RaSrS2 [R-3m] by r²SCAN + spin-orbit coupling -> VB split-off energy 0.18 eV, spin splitting ΔEVB 0.00 meV, coefficient α of the SOC-induced valence-band spin splitting 0.00 eV Å, CB spin splitting 0.00 meV, spin-splitting strength α in the conduction band 0.00 eV Å
CuNiLa₂Ge₄ [Amm2] by r²SCAN (remark: metallic, and in good metals electrons carry most of the heat) -> K/G 1.75, longitudinal speed of sound 4.79 km s⁻¹, vt 2.73 km s⁻¹, mean sound speed 3.03 km s⁻¹, Debye temp. 334 K, minimum lattice thermal conductivity κ_min 0.78 W/(m·K)
bismuth monosulfide [Pnma] by r²SCAN+rVV10 -> single-crystal elastic constant C11 35.5 GPa, single-crystal elastic constant C12 15.1 GPa, single-crystal elastic constant C13 19.1 GPa, single-crystal elastic constant C22 55.6 GPa, single-crystal elastic constant C23 36.0 GPa, single-crystal elastic constant C33 40.6 GPa
Ba2CoTiO6 [C2/m] by r²SCAN+U -> magnetic moment 0.0 μ_B/atom
MgRuSb [Pnma] by r²SCAN -> EFG tensor eigenvalue Vzz for Mg -1.97 ×10²¹ V/m², EFG asymmetry parameter η at the Mg site 0.19, Mg quadrupolar coupling magnitude 9.48 MHz, highest pure quadrupole resonance frequency of magnesium 2.82 MHz, EFG tensor eigenvalue Vzz for Ru -3.01 ×10²¹ V/m², EFG asymmetry parameter η at the Ru site 0.65
Al₅Zn₁₂Y₂ [R3̄m] by r²SCAN -> Y 4d projected DOS at the Fermi level (states/eV per Y atom) 0.69, Zn 3d projected DOS at the Fermi level (states/eV per Zn atom) 0.012, Al 3p projected DOS at the Fermi level (states/eV per Al atom) 0.25
HfAgSr₂S₅ [Cmc2₁] by r²SCAN -> average Bader charge of Ag 0.44 e, average Bader charge of Sr 1.55 e, average Bader charge of Hf 2.27 e, average Bader charge of S -1.16 e
2H-molybdenum diselenide [P6₃/mmc] by r²SCAN+rVV10 shifted to the HSE06 gap -> RI at 589 nm (polarization ⊥ c) 4.72, real part of the refractive index for E ∥ c at 589 nm 3.39 [measured: refractive index = 4.22 (2H, single crystal, in the basal plane, 77 K, long-wavelength limit, n-type), refractive index = 4.83 (2H, at 750 nm, Kramers-Kronig reflectivity)]
MnCsAs [P4/nmm] by r²SCAN+rVV10 -> largest sphere-integrated spin magnetisation 4.08 μB [measured: ordered moment = 4.07 μB (powder, for Mn, 10 K, neutron diffraction)]
BaCu₂P₂O₈ [P1̄] by r²SCAN -> magnetic moment 0.0 μ_B/atom
ZnCaRbBr₅ [C2/c] by r²SCAN+rVV10 -> V/N 34 Å³ per atom
K2MnF6 [Fm-3m] by r²SCAN+U -> K/G 2.05, longitudinal speed of sound 3.57 km s⁻¹, vt 1.94 km s⁻¹, mean sound speed 2.16 km s⁻¹, Debye temp. 262 K, minimum lattice thermal conductivity κ_min 0.68 W/(m·K)